Computed values

We ran r²SCAN+rVV10 on the (100) surface of TaS3 (C2/m) and found that its surface energy is 0.17 J/m2.

We ran r²SCAN on cubic quadruple perovskite SrMn$_7$O$_{12}$ and found that its largest atomic moment is 3.37 μB, its magnetisation is 1.56 T and its size of the spin polarisation at Fermi level is 100 %.

We ran r²SCAN on Y$_2$CuSe (R$\bar{3}$m) and found that its formation energy is -1.06 eV/atom.

Experiment gives TaC (Fm-3m) a bulk modulus of 330 GPa. We ran r²SCAN on rock-salt TaC (Fm-3m) and found that its bulk modulus is 341 GPa.

In the lab, FeP (Pnma) shows a bulk modulus of 205 GPa (MnP-type orthorhombic, high-pressure diffraction). When murashkoite (iron monophosphide) is calculated with r²SCAN, the bulk modulus is 170 GPa.

We ran r²SCAN+rVV10 on the (111) surface of Li2B2S5 (Cmcm) and found that its ionization potential is 5.80 eV.

When Mg$_4$HgSe$_5$ (R3m) is calculated with derived from DFT (r²SCAN), the band gap of the r2SCAN run from which G0W0 starts is 1.24 eV.

We ran r²SCAN on Mn3Ir5 (Cmmm) and found that its formation energy is -0.33 eV/atom.

We ran r²SCAN on the (10$\bar{1}$1) facet of NaCaP (P$\bar{6}$2m) (remark: may be polar) and found that its surface energy is 0.72 J/m2.

When the (331) surface of D03 Fe3Ga (Fm-3m) is calculated with r²SCAN, the work function is 4.32 eV.

We ran r²SCAN+rVV10 on Pt$_3$Pb$_2$Se$_2$ (Cmcm) and found that its magnetic moment is 0.00 μB/atom.

When the (10$\bar{1}$1) facet of Mg$_3$Rh$_3$Bi (R$\bar{3}$m) is calculated with r²SCAN, the surface energy is 1.12 J/m2.

We ran r²SCAN on Zr$_3$Zn (Pm$\bar{3}$m) and found that its magnetic moment is 0.00 μB/atom.

We ran r²SCAN on the (010) facet of TiIrO$_4$ (Cmmm) and found that its surface energy is 0.97 J/m2.

We ran r²SCAN on Y$_5$Au$_2$ (C2/c) and found that its volume is 28.3 Å³/atom.

We ran r²SCAN on the (111) facet of CaBe2Ge2-type BaPt$_2$As$_2$ and found that its surface energy is 0.60 J/m2.